{"compound": "monoclinic lithium chromium oxide LiCr₃O₈", "space_group": "C2/m", "method": "HSE06", "calculated VBM–CBM gap [eV]": 3.16}
{"compound": "TaO2", "space_group": "I41/amd", "method": "r2SCAN", "calculated VBM–CBM gap [eV]": 0.00, "lab value": "TaO2 (P42/mnm): band gap = 0.3 eV (film, spectroscopic ellipsometry)"}
{"compound": "tetragonal yttrium nickel copper germanide YNiCuGe₂", "space_group": "I4̄m2", "method": "r2SCAN", "calculated VBM–CBM gap [eV]": 0.00}
{"compound": "monoclinic Mg₃Si₄O₁₂", "space_group": "Cc", "method": "HSE06", "calculated VBM–CBM gap [eV]": 5.52}
{"compound": "AuInSi2Te6", "space_group": "C2/c", "method": "r²SCAN+rVV10", "calculated VBM–CBM gap [eV]": 1.10}
{"compound": "monoclinic (C₂H₅N₄)(NO₃)", "space_group": "Cc", "method": "HSE06", "calculated VBM–CBM gap [eV]": 5.46}
{"compound": "monoclinic BaBSe₃", "space_group": "P2₁/c", "method": "HSE06", "calculated VBM–CBM gap [eV]": 2.11}
{"compound": "monoclinic Y₂I₂Cl", "space_group": "C2/m", "method": "HSE06", "calculated VBM–CBM gap [eV]": 0.98}
{"compound": "triclinic Ni₃P₄O₁₄", "space_group": "P1̄", "method": "r²SCAN+U+rVV10", "calculated VBM–CBM gap [eV]": 0.15}
{"compound": "K2HfBr5Cl", "space_group": "I4mm", "method": "r²SCAN+rVV10", "calculated VBM–CBM gap [eV]": 3.45}
{"compound": "rhombohedral ScNi₂SbO₆", "space_group": "R3", "method": "GW (G0W0@r²SCAN)", "calculated VBM–CBM gap [eV]": 3.92}
{"compound": "monoclinic strontium vanadium oxide Sr₂V₃O₈", "space_group": "C2/m", "method": "GW (G0W0@r²SCAN)", "calculated VBM–CBM gap [eV]": 1.61}
{"compound": "orthorhombic strontium ruthenium oxide SrRuO₃", "space_group": "Cmcm", "method": "HSE06", "calculated VBM–CBM gap [eV]": 1.93, "lab value": "SrRuO3 (phase not stated): band gap = 0 eV (metallic, no gap)"}
{"compound": "monoclinic calcium palladium phosphide Ca₂PdP₂", "space_group": "C2/m", "method": "HSE06", "calculated VBM–CBM gap [eV]": 0.00}
{"compound": "triclinic lithium lanthanum aluminum hydride Li₂LaAlH₈", "space_group": "P1̄", "method": "HSE06", "calculated VBM–CBM gap [eV]": 2.64}
{"compound": "orthorhombic Li₂SbBS₄", "space_group": "Pmn2₁", "method": "HSE06", "calculated VBM–CBM gap [eV]": 1.78}
{"compound": "Li2YBiTe4", "space_group": "P2/m", "method": "HSE06", "calculated VBM–CBM gap [eV]": 1.77}
{"compound": "C20H12Cl2HgN2", "space_group": "P2/c", "method": "HSE06", "calculated VBM–CBM gap [eV]": 2.82}
{"compound": "tetragonal KCsPo", "space_group": "P4/nmm", "method": "HSE06", "calculated VBM–CBM gap [eV]": 2.20}
{"compound": "monoclinic KSbS₂O₈", "space_group": "P2₁/c", "method": "HSE06", "calculated VBM–CBM gap [eV]": 6.00}
{"compound": "monoclinic SnHF₃", "space_group": "P2₁/c", "method": "r²SCAN+rVV10", "calculated VBM–CBM gap [eV]": 4.34}
{"compound": "monoclinic Ca₄Ge₅Si₂", "space_group": "P2/m", "method": "r2SCAN", "calculated VBM–CBM gap [eV]": 0.00}
{"compound": "Cs2RbP2", "space_group": "C2/c", "method": "HSE06", "calculated VBM–CBM gap [eV]": 0.50}
{"compound": "tetragonal titanium platinum bismuth antimonide Ti₃Pt₄Bi₂Sb₂", "space_group": "I4̄2m", "method": "HSE06", "calculated VBM–CBM gap [eV]": 0.96}